## ordered In$_{0.875}$Ga$_{0.125}$ in Cmmm, uniaxial strain ∥ [100]: +1.5%
PET-OMat-S (machine-learned potential) results
energy relative to the unstrained cell: -0.204 meV/atom
uniaxial stress, positive in tension: -0.093 GPa

## tetradymite-type Sb$_2$SeTe$_2$
LDA results
volume: 29.5 Å³/atom
lab value: volume 30.32 Å³/atom (302 K, diffraction)

## MgZn$_2$O$_3$ in Cm, +2.4% biaxial (100) strain at constant perpendicular cell length
PBEsol results
calculated band gap: 1.37 eV
lab value: MgZn2O3 (alloy, P63mc): band gap 3.99 eV (film, optical transmission)

## HfNb$_4$N$_5$ in I4/mmm, uniaxial strain ∥ [001]: -0.75%
MACE-MPA-0 (machine-learned potential) results
energy relative to the unstrained cell: 0.774 meV/atom
uniaxial stress, positive in tension: -2.914 GPa